Task: estimate the PET-OMat-S (machine-learned potential) result for Ti3Mo3Al2C4 in P3m1.
Answer: bulk modulus 179 GPa

Task: estimate the DFT (PBE) result for Sc2InGaS6 in P-3m1.
Answer: formation energy -1.04 eV/atom

Task: estimate the r²SCAN+D3(BJ)-ATM result for Sc2GaAlO6 in Cm ([010] axis strained uniaxially by -2%).
Answer: calculated band gap 3.44 eV

Task: estimate the rigid-ion Morse (force field) result for rutile GeO2 in P42/mnm (under biaxial strain of +1% in the (001) plane).
Answer: energy relative to the unstrained cell 2.823 meV/atom and mean in-plane stress, positive in tension 4.697 GPa

Q: What does hybrid DFT (HSE06) give for InGaPAs in P3m1 (under biaxial strain of -2.4% in the (0001) plane)?
A: The calculated smallest direct gap is 0.743 eV.

Task: estimate the DFT (PBEsol) result for ScInAl2O6 in R3 (under biaxial strain of +2% in the (11-20) plane).
Answer: strain normal to the (11-20) plane -1.398 %

Task: estimate the PET-OMat-S (machine-learned potential) result for BaGaGeH in P3m1 (+4.5% (11-20) biaxial strain, out-of-plane dimension fixed).
Answer: energy relative to the unstrained cell 24.65 meV/atom and mean in-plane stress, positive in tension 3.601 GPa

Q: What does DFT (PBE) give for ordered Ba0.75Sr0.25O in Pm-3m ([001] axis strained uniaxially by +1.5%)?
A: The volume is 20.8 Å³/atom.

Task: estimate the DFT (PBE) result for TaAl in P4/mmm (-1% uniaxial strain along [001]).
Answer: density of states within about 0.2 eV of the Fermi level 0.390 states/eV per atom, energy relative to the unstrained cell 1.048 meV/atom and uniaxial stress, positive in tension -1.664 GPa

Q: What does revPBE give for SrMnBi2 in P4/nmm?
A: The largest spin moment on one atom is 3.834 μB.
Experimentally, SrMnBi2 (I4/mmm) has an ordered moment of 3.75 μB (single crystal, for Mn, 10 K, single-crystal neutron diffraction).

Q: What does DFT (PBE) give for Al2NP in R3m (-1.5% uniaxial strain along [0001])?
A: The mean transverse strain is 0.344 %.

Task: estimate the DFT (PBEsol) result for LuTaO4 in P-4m2 (at p = 6 GPa) (remark: doubtful).
Answer: lattice constant c 5.154 Å

Q: What does DFT (PBEsol) give for Sr2ZrTiO6 in P4/mcc (under biaxial strain of +2% in the (001) plane) (remark: doubtful)?
A: The hole mass (harmonic mean over directions) is 1.947 m_e.

Task: estimate the DFT (r2SCAN) result for Ba3BPO3 in P63/mmc (+2% biaxial strain in the (0001) plane).
Answer: calculated smallest direct gap 1.925 eV

Q: What does DFT (PBEsol) give for AlNbO4 in P21/c?
A: The calculated smallest direct gap is 2.217 eV.

Task: estimate the PW91 result for WTaCAl in R3m (remark: without LO-TO splitting).
Answer: highest zone-center phonon frequency 684 cm-1

Task: estimate the DFT (LDA) result for hexagonal diamond Si (remark: without LO-TO splitting).
Answer: highest zone-center phonon frequency 508 cm-1
In the lab, Si (P63/mmc) shows a highest zone-centre phonon of 516 cm⁻¹ (4-layer polytype, powder, Raman at room temperature).

Q: What does hybrid DFT (HSE06) give for InScO2 in P63/mmc?
A: The calculated band gap is 0.00 eV.

Task: estimate the DFT (PBE) result for W3MoGeSi7 in Amm2.
Answer: density of states within about 0.4 eV of the Fermi level 0.153 states/eV per atom

Q: What does DFT (r2SCAN) give for stannite-type Cu2CoSnS4?
A: The density of states within about 0.2 eV of the Fermi level is 0.069 states/eV per atom, the spin polarisation near the Fermi level is -15.19 % and the largest spin moment on one atom is 2.223 μB.

Q: What does DFT (PBEsol) give for Ag2InSn in P4/mmm (under biaxial strain of +3% in the (001) plane)?
A: The lattice constant a is 4.514 Å, the lattice constant c is 4.074 Å, the density is 8.986 g/cm³, the mean distance to the nearest neighbour is 3.040 Å, the shortest distance from Ag to its first shell of neighbours is 3.040 Å and the longest distance from Ag to its first shell of neighbours is 3.192 Å.

Q: What does r²SCAN+rVV10 give for In2B3NAs4 in R3m?
A: The volume is 16.2 Å³/atom.

Task: estimate the GW (G₀W₀@PBEsol) result for ε-FeSi in P213 ([111] axis strained uniaxially by -1.6%) (remark: doubtful: the gap is so narrow that the bands may be crossed or inverted).
Answer: calculated band gap 0.14 eV
Experimentally, unstrained FeSi (cubic B20, P213) has a band gap of 0.07 eV (single crystal, infrared reflectivity).

Q: What does PET-OMat-S (machine-learned potential) give for PtRuGeSi in P4mm?
A: The lowest optical phonon at the zone centre (negative if imaginary) is 96.21 cm⁻¹.

Q: What does optB88-vdW give for ordered TiSe1.25Te0.75 in Pm (keeping the Mo4Se5Te3 lattice)?
A: The density of states within about 0.4 eV of the Fermi level is 0.632 states/eV per atom.

Q: What does DFT (PBE) give for Na2LiSc3S6 in P2/m (at 20 GPa)?
A: The longest distance from Li to its first shell of neighbours is 2.408 Å and the change in volume is -17.44 %.

Task: estimate the DFT (LDA) result for TiSi2C3 in P3m1 (-0.75% biaxial strain in the (0001) plane).
Answer: hole mass (harmonic mean over directions) 0.766 m_e, energy relative to the unstrained cell 1.847 meV/atom and mean in-plane stress, positive in tension -3.563 GPa

Q: What does SevenNet-0 (machine-learned potential) give for Ti5NbN6 in P-3m1 ([1-100] axis strained uniaxially by +1.5%)?
A: The volume is 9.9 Å³/atom.

Q: What does DFT (r2SCAN) give for ordered GeS0.5Se1.5 in C2 ([001] axis strained uniaxially by +1.6%)?
A: The calculated smallest direct gap is 2.384 eV.

Q: What does HSE03 give for TiO2 in P3221?
A: The calculated band gap is 4.66 eV.
In the lab, TiO2 (phase not stated) shows a band gap of 3.05 eV (at T above 800 K).

Q: What does DFT (PBEsol) give for Cd3O2Se in P-3m1?
A: The formation energy is -0.74 eV/atom.

Task: estimate the DFT (PBEsol) result for GaAlO3 in R3c.
Answer: lattice constant a 4.888 Å, lattice constant c 13.20 Å, density 5.280 g/cm³, mean distance to the nearest neighbour 1.885 Å, shortest distance from Ga to its first shell of neighbours 1.916 Å and longest distance from Ga to its first shell of neighbours 2.090 Å